First-principles data

At the DFT (PBEsol) level, TiNb₃ (space group #10) shows an average volume per atom of 17.2 Å^3/atom.
At the WC level, SiGe2N4 (space group I-42d) (-0.5% biaxial strain in the (001) plane) shows an average volume per atom of 10.8 Å^3/atom.
According to PET-OMat-S (machine-learned potential), TiBi2AlO6 (space group R3) has an average volume per atom of 12.2 Å^3/atom.
According to MACE-MPA-0 (machine-learned potential), Mg₂ZnO₃ (space group #15) has an average volume per atom of 9.8 Å^3/atom.
At the DFT (PBE) level, NaP2BiSe6 (space group P21) (+1% biaxial strain in the (001) plane) shows an average volume per atom of 27.1 Å^3/atom.
In experiments on SiC (R3m), the volume is 10.34 Å³/atom (51-layer polytype, diffraction). At the Vashishta (force field) level, 51R-silicon carbide (space group #160) shows an average volume per atom of 10.3 Å^3/atom.
According to DFT (PBEsol), VSi₅C₆ (space group #156) (spins alternating (10-10) planes) has an average volume per atom of 10.5 Å^3/atom.
In experiments on SnTe (Fm-3m), the volume is 31.11 Å³/atom (diffraction). At the WC level, rhombohedral tin telluride shows an average volume per atom of 31.6 Å^3/atom.
Measurements on LaFeO3 (Pnma) at ambient pressure find a volume of 12.14 Å³/atom (275 K, diffraction). According to MACE-MPA-0 (machine-learned potential), lanthanum ferrite (space group #74) (at 3 GPa) has an average volume per atom of 12.4 Å^3/atom.
At the MACE-MPA-0 (machine-learned potential) level, SnGe₃S₂Se₂ (space group #44) (at 1 GPa) shows an average volume per atom of 22.9 Å^3/atom.
At the SevenNet-l3i5 (machine-learned potential) level, ZrTi₅N₆ (space group #12) (+1% biaxial strain in the (001) plane) shows an average volume per atom of 10.2 Å^3/atom.
Experiment gives CrN (Fm-3m) a volume of 8.92 Å³/atom (diffraction). At the DFT-LDA level, rock-salt CrN (space group Fm-3m) (remark: not the ground state) shows an average volume per atom of 8.0 Å^3/atom.
In the lab, NbO2 (I41/a) shows a volume of 11.72 Å³/atom (diffraction). At the DFT (PBE) level, rutile niobium dioxide (space group #136) shows an average volume per atom of 12.0 Å^3/atom.
In the lab, CuAl (C2/m) shows a volume of 14.03 Å³/atom (diffraction). At the EAM (force field) level, CuAl (space group #187) (remark: doubtful: it relaxed to a cell whose proportions differ from the given one's by over 8%) shows an average volume per atom of 14.3 Å^3/atom.
Experiment gives Ni (Fm-3m) a volume of 10.94 Å³/atom (diffraction). At the DFT (PBE) level, Ni (space group Fm-3m) shows an average volume per atom of 11.0 Å^3/atom.
In the lab, KMgF3 (Pm-3m) shows a volume of 12.67 Å³/atom (diffraction). At the WC level, perovskite potassium magnesium fluoride shows an average volume per atom of 12.8 Å^3/atom.